DFT results

Formula, Space group, Case, Method, Remark, Result, measured
AlInGaAs3, Cc, -, MACE-MPA-0 (machine-learned potential), -, modulus of rigidity (Hill average) 26.69 GPa; VRH Young's modulus 70.04 GPa; highest Γ-point phonon frequency of the simulation cell 331.4 cm^-1; excess enthalpy over a mechanical mixture of Imm2 In2GaAs3 and Imm2 Al2GaAs3 8.286 meV/atom, -
HfPdSi(001) slab, Pnma, 7.5-Å-thick slab, GGA-PBE, -, workfunction 3.86 eV, -
Ni4CuAl5, P4/m, "neutral Al-on-Ni antisite, 30-atom cell, from the pure elements", DFT-LDA, doubtful: it includes the strain energy of another functional's geometry, E_f 1.62 eV, -
LaNO4, I41/amd, -, GGA-PBE, -, calculated E_g (direct) 3.405 eV, -
sodium yttrium oxide, R-3m, -, MACE-MPA-0 (machine-learned potential), -, formation enthalpy -2.92 eV atom⁻¹, -
Sn2S3Se, Ima2, "Al_Sn (next to 5 S and 1 Se), substituted fraction x = 1/8", SevenNet-l3i5 (machine-learned potential), -, energy of substitution -1.03 eV, -
TiTaC2(11-20) slab, R-3m, 4.6-Å-thick slab, PET-OMAD-S (machine-learned potential), -, surface energy per unit area 3.99 J/m2, -
palladium, Fm-3m, -, rSCAN, -, volume per atom 14.9 A^3/atom, volume 14.71 Å³/atom (diffraction)